Simulation summary

Crystal & Symmetry & System & Method & Remark & Result & experiment \\
\hline
Rb2LaBiS4 & P2/m & at 4 GPa & HSE06 & - & cell parameter a 7.148 Å; unit-cell parameter b 4.129 Å; c lattice constant 7.802 Å; theoretical density 4.899 g/cc; nearest-neighbor distance averaged over all atoms 2.920 Å; avg. NN distance at the La site (6 neighbors) 2.851 Å & - \\
TaNbRu$_3$ & Cmcm, orthorhombic & - & MS-PBEl & - & theoretical E$_g$ 0.00 eV & - \\
CuY$_2$ScN & P4/mmm, tetragonal & - & optB88-vdW & - & average DOS within approximately ±0.2 eV of the Fermi level 0.682 states/eV per atom & - \\
TaNbPt$_2$S$_6$Se$_2$ & Cm, monoclinic & -4.5% biaxial strain in (001), no Poisson relaxation & LDA & - & average DOS within approximately ±0.4 eV of the Fermi level 0.376 states/eV per atom & - \\
MgCdZnSe$_3$ & P3m1, trigonal & - & PBEsol & doubtful & mean high-frequency relative permittivity 6.633; orientationally averaged refractive index in the long-wavelength limit 2.575 & - \\
KB$_3$S$_5$ & P1, triclinic & +2.4% axial strain in the [010] direction & MACE-MPA-0 (machine-learned potential) & - & V/N 21.8 Å3/atom & - \\
AuNiTe$_2$ & R-3m, rhombohedral & - & HSE06 & doubtful: it includes the strain energy of another functional's geometry & heat of formation -0.08 eV atom⁻¹ & - \\
BaSrPdGa & R3m, rhombohedral & - & HSE06 & without LO-TO splitting & maximum zone-center phonon frequency (no LO-TO splitting) 163 cm⁻¹ & - \\
spinel CdIn2O4 & Fd-3m & +0.5% uniaxial strain along [001] & BLYP & - & theoretical E$_g$ 1.16 eV & - \\
La$_2$PdZn$_2$ & C2/m, monoclinic & - & SG4 & - & V/N 22.0 Å3/atom & - \\
Ru2Cu & R32 & on the lattice of Ru2Pt & HSE06 & - & theoretical E$_g$ 0.00 eV & - \\
delafossite PdCoO2 & R-3m & +1.5% uniaxial strain along [0001] & r2SCAN & - & cell parameter a 2.814 Å; c lattice constant 18.02 Å; theoretical density 7.956 g/cc; nearest-neighbor distance averaged over all atoms 1.929 Å; shortest Pd–X distance (X in the first shell) 2.025 Å; maximum first-shell bond length around palladium 2.025 Å & unstrained PdCoO2 (3R delafossite, R-3m): a = 2.83, c = 17.73 Å (300 K) \\
Nb$_3$Co$_2$In$_3$ & P-62m, hexagonal & - & r2SCAN & without LO-TO splitting & maximum zone-center phonon frequency (no LO-TO splitting) 213 cm⁻¹ & - \\
CdZn$_3$SeTe$_3$ & R3m, rhombohedral & under 2 GPa & PBEsol & doubtful & static dielectric constant ε$_0$ 11.0 & - \\
TiSnO$_4$ & Cmmm, orthorhombic & fixed HfSnO$_4$ cell & DD-RSH-CAM & - & theoretical minimum vertical band gap 3.823 eV & - \\
Ga$_5$AlP$_4$As$_2$ & P3m1, trigonal & -1% axial strain in the [11-20] direction & PET-OMat-S (machine-learned potential) & - & V/N 22.0 Å3/atom & - \\
ZrSn$_2$S$_3$Se$_3$ & P3m1, trigonal & - & rVV10 & without LO-TO splitting & maximum zone-center phonon frequency (no LO-TO splitting) 306 cm⁻¹ & - \\
CoPt4Ni & P4/mmm & - & MACE-MPA-0 (machine-learned potential) & - & arithmetic mean of the Voigt and Reuss shear moduli 86.62 GPa; isotropic Young's modulus in the Voigt–Reuss–Hill (VRH) scheme 232.4 GPa; C$_{11}$ 398.9 GPa; C$_{12}$ 150.1 GPa; C$_{13}$ 199.0 GPa; C$_{33}$ 308.8 GPa & - \\
TaW$_2$MoAs$_4$ & Pmm2, orthorhombic & - & PBEsol & - & θ$_D$ from the mean sound velocity 400.7 K & - \\
Ti$_2$N$_2$S & I4/mmm, tetragonal & fixed Hf$_2$N$_2$S cell & r2SCAN & doubtful & lowest zone-center optical phonon frequency (negative if imaginary) -198.1 cm⁻¹ & - \\
MoV$_4$ & P-1, triclinic & - & r2SCAN & - & V/N 13.7 Å3/atom & - \\
brownmillerite Sr2In2O5 & Ima2 & +0.8% uniaxial strain along [100] & SG4 & - & V/N 15.6 Å3/atom & unstrained Sr2In2O5 (Ima2): volume = 15.46 Å³/atom (diffraction) \\
SrCaNBr & R-3m, rhombohedral & - & LDA & - & heat of formation -1.92 eV atom⁻¹ & - \\
LiGaS$_2$ (lithium thiogallate) & I-42d, tetragonal & - & HSEsol & - & V/N 19.5 Å3/atom & LiGaS2 (Pna21): volume = 19.90 Å³/atom (diffraction) \\
MgGa$_2$GeN$_4$ & I-42m, tetragonal & - & PET-MAD-S 1.6 (machine-learned potential) & - & heat of formation -0.70 eV atom⁻¹ & - \\
MgTiAuLi & F-43m, cubic & - & rVV10 & without LO-TO splitting & maximum zone-center phonon frequency (no LO-TO splitting) 369 cm⁻¹ & - \\
La6MnZnN2 & I4/mmm & +2.4% biaxial strain in the (110) plane & TM & - & magnetization M 0.39 μB per atom & - \\
TaVN$_2$ & P31m, trigonal & - & HSE06 & - & heat of formation -1.18 eV atom⁻¹ & - \\
Sc$_4$In$_3$N$_7$ & R3m, rhombohedral & -3% axial strain in the [0001] direction & DD-r2SCANH & - & theoretical minimum vertical band gap 2.670 eV & - \\
Mg3Cu2In & P4/mmm & +0.75% biaxial strain in the (001) plane & r2SCAN & - & average DOS within approximately ±0.2 eV of the Fermi level 0.291 states/eV per atom & - \\
Sc$_2$AsS & P6$_3$/mmc, hexagonal & - & r2SCAN & - & V/N 19.4 Å3/atom & - \\
MnPd2Ga & Fm-3m & - & HSE06 & - & average DOS within approximately ±0.2 eV of the Fermi level 0.347 states/eV per atom; spin polarisation near the Fermi level -13.40 %; largest on-site spin moment 4.432 μ_B & - \\